{"compound": "K2CuNbS4", "space_group": "Fddd, orthorhombic", "method": "r²SCAN", "formation energy [eV per atom]": -1.25}
{"compound": "Ba2Mg(BO3)2", "space_group": "R-3m, rhombohedral", "method": "an estimate of Ce³⁺'s light (r²SCAN+U ΔSCF and a learned potential's force constants)", "estimated Stokes shift of Ce³⁺ [eV]": 0.46, "estimated width of each of Ce³⁺'s two emission bands at 300 K [meV]": 306}
{"compound": "GeMoO2", "space_group": "P2/c, monoclinic", "method": "r²SCAN+U", "calculated band gap [eV]": 0.00}
{"compound": "MnNbCl6", "space_group": "P-31c, trigonal", "method": "r²SCAN", "density [g/cm³]": 2.80, "energy above competing phases [meV/atom]": 31, "cohesive energy [eV/atom]": 3.71}
{"compound": "SnGe2Si", "space_group": "I-42d", "system": "(001) surface", "method": "r²SCAN", "remark": "may be polar", "surface energy [J/m²]": 1.01}
{"compound": "perovskite potassium tantalate", "method": "DD-RSH-CAM with spin-orbit coupling", "calculated excess of the least direct gap over the band gap by DD-RSH-CAM [eV]": 0.62}
{"compound": "Y2ZrN3", "space_group": "Immm, orthorhombic", "method": "r²SCAN", "volume [Å³ per atom]": 13.6}
{"compound": "TlAgO2", "space_group": "R-3m, rhombohedral", "method": "HSE06", "calculated least direct gap [eV]": 0.80, "calculated band gap with spin-orbit coupling [eV]": 0.35, "density [g/cm³]": 8.82, "energy above competing phases [meV/atom]": -15}
{"compound": "Ba6Y2Ga4O15(001) surface", "space_group": "P2/c, monoclinic", "method": "r²SCAN", "surface energy [J/m²]": 0.99}
{"compound": "LiCa4B3N6", "space_group": "Im-3m", "measured": "density = 2.626 g/cm³ (cubic, X-ray density)", "method": "r²SCAN", "density [g/cm³]": 2.65, "energy above competing phases [meV/atom]": -41, "cohesive energy [eV/atom]": 5.43}
{"compound": "KZn2F6", "space_group": "P-31m, trigonal", "method": "r²SCAN", "elongation of the equilibrium shape": 1, "flatness of the equilibrium shape": 1.09, "share of the equilibrium shape on its main form of face [%]": 96, "mean surface energy of the equilibrium shape [J/m²]": 0.27, "formation energy of a 5 nm particle [eV per atom]": -2.382, "sphericity of the equilibrium shape": 0.90}
{"compound": "CsAg3Te2", "space_group": "C2/m, monoclinic", "method": "r²SCAN+rVV10", "formation energy [eV per atom]": -0.47}